DFT results

Crystal; Symmetry; System; Theory; Remark; Result; measured
PbGe2Se3; P21/m; -; GGA-PBEsol; -; volume 23.8 Å³/atom; -
Hf5C4P; Immm, orthorhombic; -; r²SCAN; -; "electronic density of states near the Fermi level (within about 0.2 eV) 0.146 states/eV per atom; VRH shear modulus G 168.2 GPa; Hill-averaged Young's modulus 400.4 GPa; Poisson's ratio νH in the Hill approximation 0.191; longitudinal sound speed in the polycrystalline material 6.085 km/s; polycrystalline transverse sound velocity 3.762 km/s"; -
Al7InP8; P-3m1, trigonal; -; GFN1-xTB (tight binding); -; volume 18.0 Å³/atom; -
Ca2Au3Ga; R-3m, rhombohedral; -; GGA-PBEsol; -; formation energy from the elements -0.65 eV/atom; -
GdMnRuGe2; I-4m2, tetragonal; (001) plane strained biaxially by +3%, remaining dimensions unchanged; GGA-PBEsol; -; "electronic density of states near the Fermi level (within about 0.2 eV) 0.384 states/eV per atom; spin polarisation near the Fermi level -32.98 %; largest on-site spin moment 6.827 μ_B; energy relative to the unstrained structure 25.95 meV atom⁻¹; mean in-plane stress (negative in compression) 7.816 GPa"; -
Sc4AuAg2Cd; R-3m, rhombohedral; -; HSE; -; "electronic density of states near the Fermi level (within about 0.2 eV) 0.539 states/eV per atom; VRH shear modulus G 41.36 GPa; Hill-averaged Young's modulus 107.2 GPa; C11 153.1 GPa; C12 61.41 GPa; C13 46.77 GPa"; -
CsKGe2As2; P3m1; -; SCAN0; -; calculated VBM–CBM gap 1.24 eV; -
HfGeO4; Cmmm, orthorhombic; -; r²SCAN; -; electron effective mass m* 0.37 mₑ; -
SnI3; R-3, rhombohedral; -; evGW0@r2SCAN; -; calculated VBM–CBM gap 3.87 eV; -
AgC2S2O6F6; P-1, triclinic; -; r2SCAN+D3(BJ); -; "unit-cell edge length a 4.859 Å; lattice parameter b 4.983 Å; c 10.82 Å; ρ 3.008 g cm⁻³; nearest-neighbor distance averaged over all atoms 1.440 Å"; a = 4.912, b = 5.114, c = 11.033 Å (on the paper's own axes)
Ba6Mo3O14; P3, trigonal; -; OFR2; doubtful: it includes the strain energy of another functional's geometry; formation energy from the elements -2.58 eV/atom; -
MnRuSe2; P-4m2, tetragonal; -; MS0; doubtful; net spin moment 0.57 μ_B/atom; -